Calculated properties

Task: estimate the r2SCAN meta-GGA result for BaAg2SiO3Se [Cmm2, orthorhombic] (under biaxial strain of +2% in the (100) plane).
Answer: volume 18 Å³/atom

Q: What does rev-vdW-DF2 give for Be2F3I [Cm, monoclinic]?
A: The volume is 19 Å³/atom.

Task: estimate the DFT (PBEsol) result for IrPd2Ge4 [P-1, triclinic] (-2% uniaxial strain parallel to [001]) (remark: doubtful: it relaxed to a cell whose proportions differ from the given one's by over 8%).
Answer: volume 16 Å³/atom

Q: What does DFT (PBEsol) give for BaScCuSe3 [Cmcm, orthorhombic] (-3% uniaxial strain parallel to [100])?
A: The volume is 23 Å³/atom.

Task: estimate the MACE-MPA-0 (machine-learned potential) result for PuRh2Si2 [I4/mmm] (remark: not the ground state).
Answer: volume 17 Å³/atom

Q: What does BEEF-vdW give for Ti3Nb3Ge4 [Amm2, orthorhombic] (under biaxial strain of -1% in the (001) plane)?
A: The volume is 16 Å³/atom.

Q: What does MACE-MPA-0 (machine-learned potential) give for Cr4GeC2As [P-6m2]?
A: The volume is 11 Å³/atom.

Q: What does MACE-MPA-0 (machine-learned potential) give for BaLu2O4 [Fd-3m, cubic]?
A: The volume is 17 Å³/atom.

Task: estimate the DFT (PBEsol) result for NiPdSi2 [P4mm, tetragonal].
Answer: volume 13 Å³/atom

Q: What does DFT-LDA give for Hf4GaGeB2 [P-6m2, hexagonal]?
A: The volume is 16 Å³/atom.

Q: What does Stillinger-Weber (force field) give for CdHgZn2Te4 [Pmm2, orthorhombic] (Pm-ordered, unlike-pair fraction 62%)?
A: The volume is 31 Å³/atom.

Task: estimate the r2SCAN meta-GGA result for Hf3PdCoCuAl3 [P-6, hexagonal].
Answer: volume 16 Å³/atom

Task: estimate the DFT (PBEsol) result for Li2Ti3NbO8 [P4_332, cubic].
Answer: volume 11 Å³/atom

Task: estimate the SCAN+rVV10 result for IrTeF [P3m1, trigonal].
Answer: volume 18 Å³/atom

Q: What does r2SCAN meta-GGA give for Sc3CoIn3Ge2 [P-62m, hexagonal]?
A: The volume is 19 Å³/atom.

Task: estimate the optPBE-vdW result for MnP-type palladium monogermanide (P = 5 GPa).
Answer: volume 16 Å³/atom
Experiment gives PdGe (Pnma) at ambient pressure a volume of 15.75 Å³/atom (diffraction).